Computed values

## hafnium platinum germanide (HfPtGe) (space group F-43m, No. 216), on the lattice of TiPtGe
DFT (LDA) results
static dielectric constant: 18

## ordered Ge1.5Sn1.5N4 (space group R-3m, No. 166)
DFT-PBEsol results
formation energy: 0.1 eV per atom

## Na2CuSbO4 (space group P-6m2, No. 187)
revPBE results
volume: 15 Å³ per atom

## B2NAs (space group P-4m2, No. 115), -1.5% uniaxial strain along [001]
DFT-PBE results
energy relative to the unstrained cell: 2.720 meV/atom
uniaxial stress, positive in tension: -5.848 GPa

## In2GaAl3P2N4 (space group P1, No. 1), +3.6% biaxial strain in the (001) plane, other dimensions held
PET-OMat-S+D3(BJ) (machine-learned potential) results
energy relative to the unstrained cell: 32.42 meV/atom
mean in-plane stress, positive in tension: 9.076 GPa

## ErSc intermetallic (space group P-6m2, No. 187)
PET-OMat-S (machine-learned potential) results
bulk modulus: 43 GPa

## SiO2 (space group C2/c, No. 15), -2.25% uniaxial strain along [100]
DFT-r2SCAN results
computed smallest direct gap: 6.454 eV
experiment: unstrained SiO2 (P42/mnm): optical gap 8.75 eV (single crystal, 290 K, optical absorption threshold)

## SnGe2SiO8 (space group C2/m), +1% biaxial strain in the (001) plane, other dimensions held
PBEsol+D3 results
computed band gap: 1.4 eV

## fluorite-type PtIn2, -1% biaxial strain in the (001) plane
DFT-r2SCAN results
density of states within about 0.2 eV of the Fermi level: 0.364 states/eV per atom
mean Fermi velocity: 11.85 10⁵ m/s
energy relative to the unstrained cell: 1.680 meV/atom
mean in-plane stress, positive in tension: -1.253 GPa

## Sn2Ge5C (space group P3m1, No. 156)
DFT-PBE results
volume: 24 Å³ per atom

## Hf3N2O3 (space group Cmcm), -2.25% uniaxial strain along [100], other dimensions held
DFT-PBEsol results
mean distance to the nearest neighbour: 2.061 Å
shortest distance from O to its first shell of neighbours: 2.049 Å
longest distance from O to its first shell of neighbours: 2.294 Å

## SiGe (space group P3m1), at 4 GPa
DFT-PBEsol results
lattice constant a: 3.865 Å
lattice constant c: 12.67 Å
density: 4.081 g/cm³
mean distance to the nearest neighbour: 2.351 Å
shortest distance from Ge to its first shell of neighbours: 2.367 Å
longest distance from Ge to its first shell of neighbours: 2.429 Å

## CSi3 (space group R3m, No. 160)
GFN1-xTB (tight binding) results
remark: doubtful: it relaxed to a cell whose proportions differ from the given one's by over 8%; without LO-TO splitting
highest zone-center phonon: 636 cm⁻¹

## chromium phosphide (Cr3P) (space group I-4, No. 82), +0.5% biaxial strain in the (001) plane
DFT (LDA) results
remark: doubtful
computed band gap: 0.0 eV

## Mg2Cu4S3Te3 (space group P3m1)
PET-OMat-S (machine-learned potential) results
shear modulus (Hill average): 10.20 GPa
Young's modulus (Hill average): 28.83 GPa
elastic constant C11: 67.36 GPa
elastic constant C12: 49.54 GPa
elastic constant C13: 43.42 GPa
elastic constant C33: 91.59 GPa

## Al4TeSe2S, sheet, +3% biaxial strain in its plane
HSE06@PBE results
computed band gap: 2.4 eV